crystal  symmetry  system  theory  remark  average volume per atom [Å³ per atom]  expt.
ditantalum pentoxide  Cmmm  -  DFT (r2SCAN)  -  13.8  Ta2O5 (Pmmm): volume = 12.73 Å³/atom (diffraction)
Y2Co3RhB4C2  C222  -  DFT (r2SCAN)  -  11.0  -
In2GaBP4  P1  -  DFT (PBEsol)  -  20.0  -
Ge2SnSiP4  I-4  -  PET-OMAD-S (machine-learned potential)  -  20.5  -
Au2Ge  Fm-3m  -  DFT (r2SCAN)  -  19.3  -
CaCo3V4O12  Im-3  -  DFT (r2SCAN)  -  9.8  -
Pt2Ni  P-3m1  -  EAM (force field)  -  13.6  -
Sc2MnNi3  Cmmm  -  PET-OMat-S (machine-learned potential)  -  14.5  -
CS14  R-3m  at 1.5 GPa  HSE06+D3(BJ)  -  22.5  CS14 (R-3m) at ambient pressure: volume = 25.30 Å³/atom (diffraction)
BaSr2Ti3O9  P4/mmm  +2% isotropic strain within the (100) plane  DFT (PBEsol)  -  12.4  -
epsilon-bismuth sesquioxide  -  uniaxial strain ∥ [100]: -1%  DFT (r2SCAN)  -  18.0  unstrained Bi2O3 (Pccn): volume = 17.62 Å³/atom (293 K, diffraction)
Bi4Se4TeS  C2/m  -  rev-vdW-DF2  -  29.5  -
C10H8Br2Fe  P21  P = 3 GPa  SCAN+rVV10  -  9.7  C10H8Br2Fe (P21) at ambient pressure: volume = 11.53 Å³/atom (100 K, diffraction)
SrCa5Pt3Li3  Cm  -  CHGNet 0.3.0 (machine-learned potential)  -  28.3  -
In2Si2O7  P21/c  -  DFT (PBEsol)  -  11.9  In2Si2O7 (C2/m): volume = 11.89 Å³/atom (300 K, diffraction)
A15 V3Au  -  -  DFT (r2SCAN)  -  14.2  V3Au (Pm-3m): volume = 15.57 Å³/atom (diffraction)
Sr6Al2O  Fm-3m  -  TM  -  32.3  -
MoPtSe2Te2  P-3m1  -  DFT (LDA)  doubtful: it relaxed to a cell whose proportions differ from the given one's by over 8%  21.5  -
Cu7Si2  P-3m1  P = 12 GPa  MACE-MPA-0 (machine-learned potential)  -  11.2  -
GeGaSbSe  P3m1  -  BLYP+D3  doubtful: it relaxed to a cell whose proportions differ from the given one's by over 8%  28.9  -
Mg3Pb4S7  R-3m  -  DFT (r2SCAN)  -  22.6  -
HfPdCo  I4mm  -  DFT (PBEsol)  -  15.1  -
B4BiAsSb2  Amm2  -  DFT (r2SCAN)  -  17.6  -
Co4Zn3Sn  I4/mmm  -  SevenNet-0 (machine-learned potential)  -  12.9  -
scheelite-type BaMoO4  I41/a  +3% uniaxial strain along [100]  hybrid DFT (HSE06)  -  17.0  unstrained BaMoO4 (I41/a): volume = 16.67 Å³/atom (298 K, diffraction)
MnFe4Pt3  Pm  -2% isotropic strain within the (001) plane  DFT (PBEsol)  -  12.3  -
MgYPd4SnPb  C2/m  P = 10 GPa  PET-OMat-S (machine-learned potential)  -  17.5  -
MgCd2Zn2O5  C2221  -  SG4  -  13.5  -
tungsten(IV) oxide  Pbcn  -  DFT (PBEsol)  -  10.9  WO2 (P21/c): volume = 11.09 Å³/atom (diffraction)
disilver selenide  P-3m1  -  DFT (r2SCAN)  -  20.6  Ag2Se (P212121): volume = 19.86 Å³/atom (290 K, diffraction)
Ti2TaNbCu2Al10  I4/mmm  -  hybrid DFT (HSE06)  -  15.6  -
TeSe  F-43m  -  DFT (PBEsol)  -  36.2  -